{"compound": "SnO", "system": "sheet", "method": "RPBE", "electron affinity [eV]": 3.05}
{"compound": "B2 NiAl", "space_group": "Pm-3m", "method": "PET-OMat-S (machine-learned potential)", "volume per atom [Å³/atom]": 12.0, "measured": "volume 11.96 Å³/atom (diffraction)"}
{"compound": "In2CuCo", "space_group": "P-6m2", "method": "revPBE", "magnetization M [μB per atom]": 0.21}
{"compound": "ordered Sn0.5Si0.5C", "space_group": "R3m", "method": "PBEsol", "minimum optical phonon frequency ω_min at the Γ point (imaginary modes negative) [cm⁻¹]": 167.0}
{"compound": "antifluorite Li2Te", "method": "rSCAN", "minimum optical phonon frequency ω_min at the Γ point (imaginary modes negative) [cm⁻¹]": 247.7}
{"compound": "wurtzite AlSb", "system": "-0.5% biaxial strain in the (11-20) plane", "method": "PBEsol", "unit-cell edge length a [Å]": 4.336, "cell length c [Å]": 7.125, "crystal density [g/cm³]": 4.240, "average nearest-neighbor distance [Å]": 2.660, "shortest center-to-vertex distance in the Sb coordination polyhedron [Å]": 2.660, "d_max from Sb to its first coordination shell [Å]": 2.670, "measured": "unstrained AlSb (cubic, F-43m): density 4.26 g/cm³ (298 K)"}
{"compound": "GaInNSb", "space_group": "Cm", "method": "PBE", "unit-cell edge length a [Å]": 5.591, "unit cell dimension b [Å]": 5.852, "cell length c [Å]": 5.758, "crystal density [g/cm³]": 6.404, "average nearest-neighbor distance [Å]": 2.056, "β (conventional cell) [degrees]": 118.2}
{"compound": "Ti2La2O7", "space_group": "Cmc2_1", "system": "+1.2% shear strain between [010] and [100]", "method": "r2SCAN", "average nearest-neighbor distance [Å]": 1.973, "shortest center-to-vertex distance in the La coordination polyhedron [Å]": 2.418, "d_max from La to its first coordination shell [Å]": 3.083}
{"compound": "LiNa2As3S6", "space_group": "P2/m", "method": "PET-MAD-S 1.6 (machine-learned potential)", "formation energy [eV per atom]": -0.48}
{"compound": "omega-Ti", "system": "+1% biaxial strain in the (10-10) plane", "method": "PET-OMAD-S (machine-learned potential)", "remark": "without LO-TO splitting", "highest phonon wavenumber at q = 0 (without LO–TO splitting) [cm⁻¹]": 201}
{"compound": "CuCo", "space_group": "Cmmm", "method": "PBEsol", "formation energy [eV per atom]": 0.20}
{"compound": "InAl2P3", "space_group": "R3", "method": "PET-MAD-S 1.6 (machine-learned potential)", "formation energy [eV per atom]": -0.59}